DFT results

| Crystal | Symmetry | System | Method | Remark | Result | experiment |
|---|---|---|---|---|---|---|
| Lu2In | P63/mmc | - | DFT (PBEsol) | - | volume 25 Å³/atom | - |
| CuAgGa$_{2}$Br$_{8}$ | C2 | at 1.5 GPa | DFT (r2SCAN) | without LO-TO splitting | highest zone-center phonon frequency 280 cm-1 | - |
| SrScSb | I4/mmm | - | hybrid DFT (HSE06) | - | volume 30 Å³/atom | - |
| Sn$_{3}$Ge$_{3}$Se$_{2}$Te$_{4}$ | Cm | at 6 GPa | r²SCAN+rVV10 | without LO-TO splitting | highest zone-center phonon frequency 183 cm-1 | - |
| Zr$_{4}$In$_{2}$CO | P$\bar{3}$m1 | - | DFT (PBEsol) | - | bulk modulus 134 GPa | - |
| LaPd2Au | R-3m | - | DFT (r2SCAN) | - | resistivity times mean free path, ρλ (in the basal plane) 12.03 10⁻¹⁶ Ω m²; resistivity times mean free path, ρλ (along c) 28.50 10⁻¹⁶ Ω m² | - |
| AlN | P4$_{2}$/mnm | - | PET-OMat-S (machine-learned potential) | - | volume 11 Å³/atom | AlN (P63mc): volume = 10.43 Å³/atom (diffraction) |
| AlSiTe | R$\bar{3}$m | +4.5% [1$\bar{1}$00]/[0001] shear strain | r²SCANh | - | calculated smallest direct gap 2.028 eV | - |
| ordered Cd$_{0.5}$Zn$_{0.5}$Sn$_{0.5}$Ge$_{0.5}$Se$_{2}$ | Pm | - | DFT (LDA) | doubtful | mean electronic relative permittivity 11.47; long-wavelength refractive index (mean over directions) 3.387 | - |
| LaBiAl$_{2}$O$_{6}$ | Imm2 | +1.5% uniaxial deformation along [100] | DFT (LDA) | - | volume 11 Å³/atom | - |
| ordered Nb$_{0.5}$Ta$_{0.5}$Al$_{5}$ | P312 | - | DFT (PBEsol) | - | formation energy -0.2 eV/atom | - |
| HfZrSnSe$_{5}$Te | Cm | - | r²SCAN+D3(BJ) | - | highest zone-centre vibration of the computed cell 243.3 cm⁻¹; energy of mixing from Hf2SnSe5Te and Zr2SnSe5Te in the Cm structure -1.043 meV/atom | - |